Simulation summary

## CdZn4O5 (R3m)
PBE+D3(BJ) results
computed minimum vertical band gap: 0.165 eV

## hexagonal Sc2H3P3O9 (P6_3/m), +1.2% isotropic strain within the (0001) plane
HSE03 results
computed minimum vertical band gap: 6.376 eV

## rhombohedral GaInO3 (gallium indium oxide) (R3c), +3% isotropic strain within the (0001) plane
PBEsol results
computed minimum vertical band gap: 1.091 eV
expt.: unstrained GaInO3 (β-Ga2O3 type, C2/m): band gap 3.3 eV (approximate)

## cubic GaN
GW (G0W0 from PBE) results
computed minimum vertical band gap: 2.459 eV
expt.: band gap 3.3 eV (zincblende, 0 K)

## trigonal Mg3Sb2 (magnesium antimonide) (P-3m1)
GW (G0W0 from PBE) results
computed minimum vertical band gap: 1.688 eV

## tetragonal Ga3PAs2 (I-4m2)
LDA results
computed minimum vertical band gap: 0.363 eV

## tetragonal BaCaTi2O6 (barium calcium titanium oxide) (P4mm), +3% isotropic strain within the (001) plane
HSEsol results
computed minimum vertical band gap: 3.648 eV

## willemite-II Si3N4, +1% isotropic strain within the (001) plane
HSE06@PBE results
computed minimum vertical band gap: 5.708 eV
expt.: unstrained Si3N4 (c (cubic), Fd-3m): band gap 4.8 eV

## rhombohedral MgPbN2 (magnesium lead nitride) (R-3m)
PBE0@PBE results
computed minimum vertical band gap: 1.912 eV

## hexagonal AcCl3 (actinium chloride) (P6_3/m)
HSE06 results
computed minimum vertical band gap: 6.409 eV

## hexagonal SrIn2P2 (strontium indium phosphide) (P6_3/mmc), uniaxial [0001] strain of +3%, laterally clamped
HSE06@PBE results
computed minimum vertical band gap: 1.030 eV

## wurtzite AlSb (P6_3mc)
HSE06@PBE results
computed minimum vertical band gap: 1.655 eV
expt.: AlSb (F-43m): smallest direct gap 2.2 eV

## tetragonal KAgO (potassium silver oxide) (I4/mmm), applied [110]–[001] shear of +4.5%
rSCAN results
computed minimum vertical band gap: 1.946 eV

## monoclinic ordered Sn1.5Ge1.5N4 (Pm), +2.25% biaxial (001) strain at constant perpendicular cell length
BLYP results
computed minimum vertical band gap: 0.560 eV

## cubic CsGeBr3 (Pm-3m)
GW (G0W0 from LDA) results
computed minimum vertical band gap: 1.342 eV

## ferroelectric orthorhombic HfO2, uniaxial [100] strain of +2%
HSE06@PBE results
computed minimum vertical band gap: 6.507 eV
expt.: unstrained HfO2 (phase not stated): smallest direct gap 5.9 eV

## LiC (Immm), +4.5% biaxial strain in the (001) plane
HSE06@PBE results
computed minimum vertical band gap: 4.886 eV

## hexagonal ordered Si0.5Sn0.5 (P6_3mc)
B3PW91 results
computed minimum vertical band gap: 1.217 eV

## trigonal ordered Mg0.25Zn0.75O (P3m1), uniaxial [0001] strain of -2%
PBEsol results
computed minimum vertical band gap: 1.144 eV
expt.: Mg0.25Zn0.75O (alloy, P63mc): band gap 3.83 eV (film, optical absorption)

## trigonal Ag3ClBr2 (P-3m1)
r2SCAN results
computed minimum vertical band gap: 1.588 eV

## chalcopyrite AgGaSe2 (I-42d)
PBE+D3(BJ) results
computed minimum vertical band gap: 0.361 eV
expt.: band gap 1.83 eV (direct)

## GeTaVS6, sheet
HSE06 results
computed minimum vertical band gap: 0.647 eV

## LaTaO4 (Cmmm), on the lattice of YTaO4
optB88-vdW results
computed minimum vertical band gap: 2.880 eV

## orthorhombic K5PS4Cl2 (Amm2)
HSE06 results
computed minimum vertical band gap: 4.007 eV

## monoclinic Li4SbNbO6 (C2)
PBE results
computed minimum vertical band gap: 2.449 eV

## monoclinic Sn3HfO8 (tin hafnium oxide) (P2/m)
HSE06@PBE results
computed minimum vertical band gap: 3.034 eV

## ScLuAl2O6 (P21/c), at 3 GPa
HSE06 results
computed minimum vertical band gap: 4.880 eV

## BaCaZr2O6 (P4/mmm), at 8 GPa
PBEsol results
computed minimum vertical band gap: 3.479 eV

## trigonal WMo2S6 (tungsten molybdenum sulfide) (P3m1)
GFN1-xTB (tight binding) results
remark: doubtful: it relaxed to a cell whose proportions differ from the given one's by over 8%
computed minimum vertical band gap: 1.065 eV

## ordered Ga0.5Al0.5Te, 2D sheet, biaxially strained in plane by -0.8%
PBE0@PBE results
computed minimum vertical band gap: 3.767 eV

## orthorhombic Ba2OBr2 (Ibam)
PW91 results
computed minimum vertical band gap: 3.262 eV

## Sc3Al2N5 (R-3m)
r²SCANh results
computed minimum vertical band gap: 2.648 eV